First-principles data

| Formula | Space group | System | Method | Remark | Calculated bandgap energy [eV] | lab value |
|---|---|---|---|---|---|---|
| rutile SnO2 | P42/mnm | - | WC | - | 0.54 | band gap 3.6 eV (bulk) |
| Zr2InS3 | P-3m1, no. 164 | lattice parameters set to Zr2InSe3 values | LDA | doubtful: it relaxed to a cell whose proportions differ from the given one's by over 8% | 0.00 | - |
| BaHfN2 | R3m, no. 160 | +2.4% equibiaxial strain in (0001), other strain components zero | HSE06@PBE | - | 2.46 | unstrained BaHfN2 (P4/nmm): band gap 2.17 eV (polycrystal, optical absorption edge) |
| orthorhombic tridymite (SiO2) | C2221, no. 20 | - | HSE06@PBE | - | 7.41 | SiO2 (phase not stated): band gap 9.0 eV (indirect) |
| MgMnF4 | Cmmm, no. 65 | - | HSE06 | - | 5.05 | - |
| AuAsO2 | R-3m, no. 166 | lattice parameters set to AuSbO2 values | PBE | - | 0.00 | - |
| Pb3Cu3Sb2WO14 | P321, no. 150 | - | PBE | doubtful: the gap is so narrow that the bands may be crossed or inverted | 0.08 | - |
| CoNi2Si6 | P-3m1, no. 164 | - | r2SCAN+rVV10 | - | 0.00 | - |
| Co2GaSn | P4/mmm, no. 123 | at a pressure of 9 GPa | PBE | - | 0.00 | - |
| Sn | Ia-3, no. 206 | - | rSCAN | - | 0.00 | Sn (Fd-3m): band gap 0 eV (at an unstated temperature) |
| 4H-SiC | P63mc | started as P63mc | GFN1-xTB (tight binding) | - | 2.42 | band gap 3.27 eV (4H) |
| Pb4SnSe5 | R-3m, no. 166 | lattice parameters set to Pb4SnS5 values | HSE06 | doubtful: the step to a band edge, which was taken from another method's bands, may not hold here | 0.00 | - |
| InI | - | 2D slab, uniaxially strained in-plane by +0.5%, normal to a shortest lattice vector | PBE | - | 2.11 | - |
| SrSnBr4 | P4/nmm, no. 129 | at a pressure of 1 GPa | PBE0@PBE | - | 4.03 | - |
| ordered GeSe0.5Te0.5 | R-3m, no. 166 | - | PBE | - | 0.29 | - |
| GeSi3O8 | Cmmm | - | WC | - | 3.85 | - |